DFT results

Within optB88-vdW, AgCu2Ga [F-43m] is found to have a volume of 14.5 Å^3/atom. TiMo3S4Se4 [Pmm2] (+1% biaxial strain parallel to (010)) was studied in GFN1-xTB (tight binding) (remark: doubtful: it relaxed to a cell whose proportions differ from the given one's by over 8%), where its volume equals 19.1 Å^3/atom. Within DFT (PBE), Tb3Mn4Ge2Si2 [Immm] is found to have a volume of 18.4 Å^3/atom. TmFe4P2 [P4_2/mnm] was studied in DFT (PBE), where its volume equals 12.5 Å^3/atom. high tridymite (SiO2) (-0.8% biaxial strain parallel to (10-10)) was studied in PET-MAD-S 1.6 (machine-learned potential), where its volume equals 16.8 Å^3/atom. Measurements on unstrained SiO2 (P63/mmc) find a volume of 15.23 Å³/atom (diffraction). CsLuC2O6 [C2/c] (+2% uniaxial strain along [100]) was studied in DFT (PBEsol), where its volume equals 15.2 Å^3/atom. alpha-V2O5 [Pmmn] was studied in SevenNet-0 (machine-learned potential) (remark: doubtful: it relaxed to a cell whose proportions differ from the given one's by over 8%), where its volume equals 14.5 Å^3/atom. When V2O5 (Pmmn) is measured, the volume is 12.91 Å³/atom (diffraction). Sn2Ge5S7 [C2/m] was studied in PET-OMAD-S (machine-learned potential), where its volume equals 20.5 Å^3/atom. wurtzite MgTe was studied in MACE-MPA-0 (machine-learned potential), where its volume equals 34.5 Å^3/atom. Experimentally, it has a volume of 32.42 Å³/atom (diffraction). Ta5As4 [I4/m] was studied in DFT (PBE), where its volume equals 18.7 Å^3/atom. As measured, Ta5As4 (I4/m) has a volume of 18.29 Å³/atom (diffraction). Within DFT (PBEsol), PbZrO3 [Amm2] (+1.6% biaxial strain in the (010) plane) is found to have a volume of 14.8 Å^3/atom. Experimentally, unstrained PbZrO3 (Amm2) has a volume of 14.36 Å³/atom (diffraction). Ni [Im-3m] was studied in DFT (PBEsol), where its volume equals 10.5 Å^3/atom. Measurements on Ni (Fm-3m) find a volume of 10.94 Å³/atom (293 K, diffraction). EuZn2Ge2 [P4/nmm] (+1.5% biaxial strain parallel to (110)) was studied in DFT (PBEsol), where its volume equals 19.3 Å^3/atom. CdAuSb [P4/nmm] was studied in PET-OMat-S (machine-learned potential), where its volume equals 26.7 Å^3/atom. InSbSTe2 [R3m] was studied in r2SCAN+rVV10, where its volume equals 29.1 Å^3/atom. InSb [Pmmn] (+1% biaxial strain parallel to (100)) was studied in DFT (PBE), where its volume equals 29.2 Å^3/atom. When unstrained InSb (F-43m) is measured, the volume is 33.85 Å³/atom (diffraction). ordered Ge1.5Sn1.5N4 [R3] was studied in PET-OMat-S (machine-learned potential), where its volume equals 13.6 Å^3/atom. Be5Hf [P6/mmm] was studied in DFT (PBEsol), where its volume equals 9.9 Å^3/atom. Within MEAM (force field), body-centered cubic Mo is found to have a volume of 15.6 Å^3/atom. Experimentally, it has a volume of 15.59 Å³/atom (diffraction). Within DFT (PBEsol), B1 ZnO is found to have a volume of 9.8 Å^3/atom. In experiments on ZnO (P63mc), the volume is 11.90 Å³/atom (298 K, diffraction). ordered Ga0.5Al0.5P [P-4m2] (-1.5% [100] uniaxial strain) was studied in rSCAN, where its volume equals 20.2 Å^3/atom. Mn2Sb2Te5 [P-3m1] (ferromagnetic) was studied in rev-vdW-DF2, where its volume equals 28.6 Å^3/atom. Within rev-vdW-DF2, FeB2N3 [R32] is found to have a volume of 9.0 Å^3/atom. Within PET-OMat-S (machine-learned potential), CaSO4 [F-43m] (at 3 gigapascals) is found to have a volume of 24.4 Å^3/atom. As measured, CaSO4 (Cmcm) at ambient pressure has a volume of 12.73 Å³/atom (diffraction). Within PET-OMAD-S (machine-learned potential), ordered Hf0.25Ti0.75Si [Pmmm] is found to have a volume of 14.9 Å^3/atom. Within Stillinger-Weber (force field), ordered CdS0.5Se0.5 [Cm] (+0.5% biaxial strain parallel to (100)) is found to have a volume of 26.4 Å^3/atom. rhombohedral BaTiO3 [R3m] was studied in WC, where its volume equals 12.8 Å^3/atom. In the lab, it shows a volume of 12.84 Å³/atom (diffraction). CsAuCuI3 [Ama2] was studied in DFT (PBE), where its volume equals 39.3 Å^3/atom. NaSr2SiI [P4mm] was studied in DFT (r2SCAN), where its volume equals 43.5 Å^3/atom. NbTaCSi [R3m] (at 2.5 GPa) was studied in DFT (r2SCAN), where its volume equals 14.0 Å^3/atom. Within PBE+U, Rb2K2V5O12 [P-3m1] is found to have a volume of 12.9 Å^3/atom. WTiO4 [Cmmm] was studied in PET-OMat-S (machine-learned potential) (remark: doubtful: it relaxed to a cell whose proportions differ from the given one's by over 8%), where its volume equals 11.5 Å^3/atom.